ZrGeO4 [I-4m2] | r2SCAN | volume per atom 12 Å³/atom [experiment: ZrGeO4 (I41/a): volume = 10.41 Å³/atom (diffraction)]
zinc-blende NbN [No. 216] | r²SCAN+SOC | electronic DOS in a window of about ±0.2 eV centered on the Fermi energy 0.656 states/eV per atom | mean Fermi velocity ⟨vF⟩ 3.801 10⁵ m/s
AuInSe2 [No. 156] | PBEsol (remark: doubtful) | mean Fermi velocity ⟨vF⟩ 3.724 10⁵ m/s
InAl3PSbAs2 [Amm2] | PET-OMat-S (machine-learned potential) | bulk modulus B 57 GPa
Li2PbTa2O7 [No. 139] | SevenNet-0 (machine-learned potential) | bulk modulus B 109 GPa
Sn6SiO8 [No. 186] | PBE | cell length a 7.412 Å | cell length c 12.05 Å | volumetric mass density 5.029 g/cm³ | average nearest-neighbour interatomic distance 1.957 Å [experiment: a = 7.374, c = 11.96 Å (diffraction)]
Mg2TiSnO6 [R3] | mBJ (remark: doubtful) | CBM effective mass 2.33 m_0
MoReS3Se [No. 25], biaxially strained by -2.4% in the (010) plane, cell otherwise fixed | optB88-vdW | electronic DOS in a window of about ±0.4 eV centered on the Fermi energy 0.389 states/eV per atom
CuAu-ordered Ga2AsP [P-4m2], -4.5% biaxial strain in the (001) plane | PBEsol | CBM effective mass 0.32 m_0
HgTiNSb [No. 156] | PBE | formation energy from the elements 0.2 eV per atom
Mg2GdCd5 [No. 63] | PBE+U | formation energy from the elements -0.2 eV per atom
Mo9NiSi6 [No. 121] | PBE | maximum local spin moment 0.000 Bohr magnetons
half-Heusler TiCoAs [No. 216] | r²SCAN+rVV10 (remark: doubtful) | harmonic mean of the directional hole effective masses 0.661 m_0
Pb3ZrTi2O9 [Pm] | LDA | formation energy from the elements -2.8 eV per atom
HfSnSSe3 [No. 156], biaxially strained by -2% in the (0001) plane | r²SCAN+D3(BJ) | CBM effective mass 0.37 m_0
Zr2VRu3Si3 [Amm2], -1.5% uniaxial strain along [100] | PET-OMat-S (machine-learned potential) | volume per atom 15 Å³/atom